Calculations on NiAs-type TiAs (P6₃/mmc, hexagonal) with PBE yield a V/N of 18 Å3/atom. With PBEsol, we obtain for hexagonal Ta₂Nb₂TiMoN₆ (P-6, hexagonal) a V/N of 11 Å3/atom. Calculations on Hg2SeTe (Amm2) with MS2 yield a V/N of 27 Å3/atom. Calculations on 2H-WTe₂ (+0.75% biaxial strain in the (0001) plane) with rev-vdW-DF2 yield a V/N of 26 Å3/atom. With PBEsol, we obtain for ScInN2 (R-3m) (-3% uniaxial strain along [0001]) a V/N of 12 Å3/atom. Calculations on monoclinic LiCu₃Al₄O₈ (C2, monoclinic) with PBEsol yield a V/N of 11 Å3/atom. With r2SCAN, we obtain for cubic CdAs (Fm-3m, cubic) a V/N of 22 Å3/atom. With optB88-vdW, we obtain for rhombohedral BeCu₄O₆ (R-3m, rhombohedral) (remark: doubtful) a V/N of 12 Å3/atom. With PBEsol, we obtain for C15 HfMo₂ a V/N of 18 Å3/atom. Measurements on HfMo2 (Fd-3m) find a volume of 18.13 Å³/atom (diffraction). Calculations on cubic Si (Ia-3, cubic) (at 4.5 GPa) with PET-MAD-S 1.6 (machine-learned potential) yield a V/N of 18 Å3/atom. Experiment gives Si (Ia-3) at ambient pressure a volume of 18.26 Å³/atom (diffraction). Calculations on famatinite-type Ga₀.₇₅Al₀.₂₅As (+2% uniaxial strain along [100]) with PBEsol yield a V/N of 23 Å3/atom. Calculations on tetragonal BaCuSnSe₄ (I4mm, tetragonal) with revPBE yield a V/N of 30 Å3/atom. Calculations on rhombohedral TaCoAl₄ (R-3m, rhombohedral) with PET-OMat-S (machine-learned potential) yield a V/N of 17 Å3/atom. With PBEsol, we obtain for trigonal Pb₂BeS₂Se (P3m1, trigonal) a V/N of 23 Å3/atom. Calculations on MoReTe4 (P-6m2) with rVV10 yield a V/N of 27 Å3/atom. Calculations on LiAu (R-3m) with PBEsol yield a V/N of 15 Å3/atom. Calculations on Sr2Pd5Cd5 (P-6m2) with PW91 yield a V/N of 22 Å3/atom. With r2SCAN, we obtain for orthorhombic WSi (Cmmm, orthorhombic) a V/N of 14 Å3/atom. Calculations on LaScSi2O7 (C2) (at 4 GPa) with SevenNet-0 (machine-learned potential) yield a V/N of 13 Å3/atom. Calculations on rhombohedral ordered PbSe₀.₅Te₀.₅ (R-3m, rhombohedral) with LDA yield a V/N of 29 Å3/atom. With r²SCAN+D3(BJ), we obtain for orthorhombic Mo₂VReS₈ (Pmm2, orthorhombic) (-2.4% biaxial strain in the (010) plane) a V/N of 17 Å3/atom. With PBE, we obtain for tetragonal PbCaTa₂O₆ (I-42m, tetragonal) a V/N of 13 Å3/atom. Calculations on ε-FeSi (P2₁3, cubic) (+1% biaxial strain in the (111) plane) with PBEsol yield a V/N of 11 Å3/atom. Calculations on tetragonal Ti₂Mo₂CN (I-4m2, tetragonal) with PBEsol yield a V/N of 12 Å3/atom.